DFT results

r²SCAN gives ZrTaRu2 (space group Fm-3m) a heat of formation of -0.52 eV/atom.
PBEsol, quasi-harmonic to first order gives rock salt ZrB an average linear thermal expansion coefficient at 300 K (PBEsol) of 5.8 10⁻⁶/K, a PBEsol mean coefficient of linear thermal expansion (CLTE) between 300 and 1000 K of 6.8 10⁻⁶/K and a Grüneisen γ (PBEsol, 300 K) of 1.21.
HSE gives LiICl₄ (space group P4/n, #85) a calculated Eg (direct) of 3.56 eV.
G₀W₀@r2SCAN (with r2SCAN's spin-orbit coupling added) predicts that RbNaO (space group P4/nmm) has a calculated lowest direct G₀W₀ quasiparticle gap including SOC of 4.83 eV and a calculated difference between the direct and fundamental band gaps (G0W0+SOC) of 0.14 eV.
r2SCAN, of the electrons alone predicts that ZrTaN3 (space group C2/m) has a refractive index n of 3.157 and a n_max − n_min of 0.286.
r²SCAN gives intermetallic LiInGa (space group Pnma, #62) (treated as non-magnetic) a calculated energy gap of 0.00 eV.
PBEsol, Reuss's bound at 300 K gives the zirconium titanium nitride ZrTiN₂ (space group R3̄m, #166) a BR (300 K, PBEsol) of 265 GPa.
r2SCAN+rVV10 predicts that antiperovskite Ag₃SBr has a calculated energy gap of 1.40 eV. In experiments on Ag3SBr (cubic anti-perovskite, Pm-3m), the band gap is 0.97 eV (film, photothermal deflection spectroscopy).
the Bethe-Salpeter equation (on r2SCAN's bands, from HSE06's gap) predicts that the cesium bismuth bromide Cs₃BiBr₆ (space group P4₂/m, #84) (gap: HSE06) has an E_opt (lowest bright exciton, band gap from HSE06) of 3.24 eV.
r²SCAN gives intermetallic Pd₂₆Al₂₇ (space group Pm3̄m, #221) a volume of 14.4 Å3/atom.
r2SCAN+rVV10 gives K2SnH6 (space group Fm-3m) a pressure dependence of the mean index of refraction d⟨n⟩/dP of 31.36 10⁻³ per GPa, a highest photoelastic stress coefficient of 16.9 per TPa, a maximum M2 (longitudinal acoustic mode) of 17.42 10⁻¹⁵ s³/kg and a maximum Brillouin figure of merit n⁷p²/(ρv) of 339 10⁻⁹ m² s/kg.
GGA-PBEsol predicts that the calcium osmium silicide CaOsSi (space group P4/nmm, #129) has an intrinsic (phonon-limited) resistivity along the easy transport direction at 300 K of 32.33 μΩ·cm, a ρ_max/ρ_min over crystal directions of 8.05, a resistivity due to phonon scattering at 77 K, calculated with Ziman's formula of 7.25 μΩ·cm, a temperature coefficient of resistivity (TCR) due to electron-phonon scattering at 300 K of 0.37 % per K, an electron mean free time in the Drude model at 300 K of 16.3 fs and a plasma frequency (PBEsol) of 2.57 eV.
r2SCAN+rVV10 gives BaMg2Se3 (space group Immm) a volume of 26.1 Å3/atom.
r²SCAN predicts that RhCd2 (space group P4/mmm) has a volume of 20.7 Å3/atom.
HSE predicts that the cesium sodium hydride Cs₃Na₂H₅ (space group I4/mmm, #139) has a calculated energy gap of 3.56 eV.
r2SCAN+rVV10 predicts that the lead titanium oxide PbTiO₃ (space group R3m, #160) has a heat of formation of -2.60 eV/atom. In the lab, PbTiO3 (macedonite, P4mm) shows a formation enthalpy of -1198.7 kJ/mol, or -2.4847 eV/atom (298.15 K).
PBEsol, quasi-harmonic to first order predicts that the lithium platinum phosphide Li₅Pt₆P₆ (space group Im3̄m, #229) has an average linear thermal expansion coefficient at 300 K (PBEsol) of 12.1 10⁻⁶/K, a PBEsol mean coefficient of linear thermal expansion (CLTE) between 300 and 1000 K of 13.0 10⁻⁶/K, a Grüneisen γ (PBEsol, 300 K) of 1.31 and a PBEsol thermal pressure coefficient at 300 K of 3.27 MPa/K.
HSE gives AuTe₂Cl (space group Cmcm, #63) a calculated energy gap of 0.00 eV.
HSE predicts that InAsO₄ (space group I4̄, #82) has a magnetic moment per atom of 0.00 Bohr magnetons per atom.
r²SCAN gives cubic perovskite MgKF₃ a high-frequency dielectric constant of 2.03. Measurements on MgKF3 (Pm-3m) find an electronic permittivity of 1.85 (single crystal, infrared reflectivity at room temperature).
r2SCAN, for the best-conducting or the mean polarisation gives the sodium molybdenum oxide NaMo₂O₆ (space group Fm3̄m, #225) an energy ħω_pl of the lowest plasma resonance (highest-conductivity or mean polarisation) of 1.77 eV.
HSE predicts that AlKHF₃ (space group Cm, #8) has a calculated energy gap of 7.65 eV.
HSE predicts that ZnGa2O4 (space group Imma) has a calculated Eg (direct) of 3.37 eV.
the Bethe-Salpeter equation (on r2SCAN's bands) gives KP₂N₃F₂ (space group Pnc2, #30) (gap: G0W0) a BSE binding energy of the lowest singlet exciton of 1.127 eV, an energy separation from S1 to the first bright excitonic state of 0.000 meV, an E(first non-dark singlet) − E(S1) of 0.000 meV, a first bright exciton's total oscillator strength of 2.40 per nm³, an oscillator strength f of the lowest-energy bright exciton, maximized over light polarization of 7.2 per nm³ and an exciton singlet–triplet splitting of 192.2 meV.
HSE gives HgLiB₃O₆ (space group P2₁/c, #14) a calculated Eg (direct) of 5.44 eV, a calculated band gap with SOC of 5.33 eV, a density of 4.34 g/cm3 and an energy relative to competing phases of 36 meV atom⁻¹.
HSE gives HgBF4 (space group C2/m) a calculated energy gap of 4.45 eV.
r²SCAN predicts that InBi₂Te₄I (space group C2/m, #12) has a magnetic moment per atom of 0.00 Bohr magnetons per atom.
r2SCAN+rVV10 predicts that NbS₃-I (space group P1̄, #2) has a largest principal effective mass of holes of 10.52 m₀, a VB1–VB2 splitting at the VBM of 0.61 eV, a minimum energy separation to the next conduction band for states near the CBM of 0.03 eV, a minimum energy spacing between the highest and second-highest valence bands near the band edge of 0.04 eV and a mean conduction-band effective mass parallel to the layers of 0.43 m₀.
r²SCAN gives the sodium niobium telluride NaNbTe₂ (space group R3m, #160) a density of 6.04 g/cm3, an energy relative to competing phases of 17 meV atom⁻¹ and a cohesive energy per atom of 3.77 eV/atom.
r²SCAN gives Zr₂TeS (space group P6̄m2, #187) a heat of formation of -1.38 eV/atom.
r²SCAN gives In2SbO5 (space group Cmcm) a volume of 14.6 Å3/atom.
HSE gives the sodium samarium selenide NaSmSe₂ (space group R3̄m, #166) (remark: 4f levels left out) a calculated Eg (direct) of 3.42 eV.